Computed values

ScB3N4 (space group P-6m2), on the lattice of AlB3N4 by PBE+D3(BJ) -> average nearest-neighbor distance 1.563 Å, mean Sc-site bond distance (CN = 3) 1.562 Å
fergusonite LuTaO$_4$ (space group C2/c) by PBE -> E$_f$ -3.3 eV/atom
A-type La$_2$O$_3$, -1% equibiaxial strain in (0001) by PET-MAD-S 1.6 (machine-learned potential) -> atomic volume 16 Å³/atom; vs expt.: unstrained La2O3 (Ia-3): volume 18.62 Å³/atom (diffraction)
GeSiS4 (space group P-4m2) by r2SCAN+rVV10 -> bulk modulus K 36 GPa
Na$_3$Mn$_6$O$_{13}$ (space group C2/m) by PBE+U -> E$_f$ -1.8 eV/atom
TaNbN2 (space group P-6) by PBEsol -> ρ 11.14 g/cm³, average nearest-neighbor distance 2.073 Å, lattice parameter a 5.190 Å, lattice parameter c 5.785 Å, mean Nb-site bond distance (CN = 6) 2.160 Å
Sn$_2$PI (space group Pmc2$_1$) by LDA -> DOS at the Fermi level 0.255 states/eV per atom
ordered CdSn$_{0.5}$Ge$_{0.5}$O$_3$ (space group R3) by MACE-MPA-0 (machine-learned potential) -> E$_f$ -1.6 eV/atom